Simulation summary

Crystal & Space group & System & measured & Theory & Remark & Volume per atom [Å³/atom] \\
\hline
SrO & P6_3/mmc, No. 194 & - & SrO (Fm-3m): volume = 17.01 Å³/atom (diffraction) & PBEsol & - & 20 \\
Ca4PbSeI2 & P2/m, No. 10 & - & - & optB88-vdW & - & 33 \\
wurtzite-stannite Ag2HgSnSe4 & - & +1% [010] uniaxial strain & unstrained Ag2HgSnSe4 (Pmn21): volume = 27.13 Å³/atom (diffraction) & SOGGA & - & 27 \\
W2MoO6 & P-31m, No. 162 & - & - & PBEsol & - & 11 \\
KMnBiCl6 & P312, No. 149 & AFM stacking of FM (10-10) layers & - & r2SCAN & - & 30 \\
Ca3YPt4 & I4/mmm, No. 139 & +1.5% [001] uniaxial strain & - & r2SCAN+D3(BJ) & - & 21 \\
Mg2Y3Sn & P-3m1, No. 164 & (0001) in-plane biaxial strain of +2.4% & - & PBEsol & - & 27 \\
In4B3N2As5 & R3m, No. 160 & - & - & PET-OMat-S (machine-learned potential) & - & 18 \\
InGaAl2P2SbAs & Cm & - & - & r2SCAN & - & 24 \\
La4Ni3PtO10 & P-1, No. 2 & (001) in-plane biaxial strain of -1% & - & HSE06 & - & 13 \\
Al4As3Sb & I2_12_12_1, No. 24 & - & - & WC & - & 24 \\
Sc4AuAg2Cd & R-3m, No. 166 & - & - & PBEsol & - & 20 \\
AgGaSO & Pc & P1 order with 50% unlike pairs & - & r2SCAN & - & 17 \\
Pb4Po3Te & Pm-3m, No. 221 & - & - & PET-MAD-S 1.6 (machine-learned potential) & - & 37 \\
Cu4In2Sn & R-3m, No. 166 & - & - & PET-OMAD-S (machine-learned potential) & doubtful: it relaxed to a cell whose proportions differ from the given one's by over 8% & 17 \\
SiHBr3 & P6_3, No. 173 & pressure: 2 GPa & - & PET-OMat-S+D3(BJ) (machine-learned potential) & - & 25 \\
Li2TlAsS4 & I-42m, No. 121 & - & - & r2SCAN & - & 23 \\
BaHfSe3 & Amm2, No. 38 & - & - & PBEsol & - & 28 \\
Sn2Sb2O7 & C2/m, No. 12 & - & - & LDA & - & 13 \\
Li2ScRuO6 & Fm-3m, No. 225 & - & - & r2SCAN & - & 12 \\
In2Ga3As2Sb3 & R3m & +0.8% biaxial strain in the (0001) plane & - & PBEsol & - & 29 \\
RhCu7 & Fm-3m, No. 225 & (001) in-plane biaxial strain of +1% & - & GFN1-xTB (tight binding) & - & 14 \\
Cd2HgZnS4 & Pm, No. 6 & (001) in-plane biaxial strain of +3% & - & LDA & - & 24 \\
Ni2Cu2Al3 & I4mm & - & - & PBEsol & - & 12 \\